ordered In₀.₄Ga₀.₆P₀.₈As₀.₂ [Cm], at 2 gigapascals by r2SCAN -> cell volume per atom 22 Å³ per atom
La₂NiFeSi₄ [Amm2] by PBEsol -> cell volume per atom 18 Å³ per atom
Ca₂Al₂Te₅ [P-3m1] by rev-vdW-DF2 -> cell volume per atom 33 Å³ per atom
Ag₂ZnCl₄ [Aem2] by PBEsol -> cell volume per atom 25 Å³ per atom
NbZn₂Tl [P4/mmm] by HSE06 -> cell volume per atom 17 Å³ per atom
OsS2Br12 [C2/m] by r2SCAN+rVV10 -> cell volume per atom 31 Å³ per atom
1T-HfSe2 [P-3m1], +1.5% uniaxial strain along [1-100] by r2SCAN+rVV10 -> cell volume per atom 25 Å³ per atom
rhombohedral perovskite LaNiO₃, uniaxial strain ε = +1.2% along [1-100] by r2SCAN -> cell volume per atom 11 Å³ per atom [measured: unstrained LaNiO3 (R-3c): volume 11.25 Å³/atom (diffraction)]
SnBiSe3 [R-3] by vdW-DF2 -> cell volume per atom 34 Å³ per atom
Pr₂CoCrO₆ [R-3] by PBEsol -> cell volume per atom 11 Å³ per atom
In5Al3P4Sb4 [R3m] by r2SCAN -> cell volume per atom 28 Å³ per atom
TaIrCo₄ [F-43m] by r2SCAN (remark: doubtful) -> cell volume per atom 12 Å³ per atom